Calculated properties

As measured, unstrained Ag3In (Pm-3m) has a volume of 17.79 Å³/atom (diffraction). Calculations on alpha′-Ag₃In [Pm3̄m, cubic] (+0.5% uniaxial strain parallel to [111]) with PET-OMAD-S (machine-learned potential) yield an average volume per atom of 17.8 Å³/atom.